Within Stillinger-Weber (force field), cadmium(II) telluride (+3% biaxial strain parallel to (001)) is found to have a volume of 35.5 Å³/atom. Experiment gives unstrained CdTe (F-43m) a volume of 34.01 Å³/atom (diffraction).
RuCuTi2 (P4/mmm) was studied in r2SCAN, where its volume equals 14.3 Å³/atom.
frankdicksonite (barium difluoride) (P = 10 GPa) was studied in PBE, where its volume equals 18.3 Å³/atom. As measured, BaF2 (Fm-3m) at ambient pressure has a volume of 19.86 Å³/atom (diffraction).
C6 Ca1 (Pm-3m) was studied in r2SCAN, where its volume equals 9.0 Å³/atom.
Ca1 Ge2 Ni2 (I4/mmm) was studied in LDA, where its volume equals 15.6 Å³/atom.
Ru2Rh (P-3m1) was studied in PBE, where its volume equals 14.0 Å³/atom.
Within AM05, CaCu5 (P6/mmm) is found to have a volume of 14.5 Å³/atom.
Within LDA, half-Heusler MgCuSb (F-43m) is found to have a volume of 18.8 Å³/atom. When it is measured, the volume is 19.55 Å³/atom (diffraction).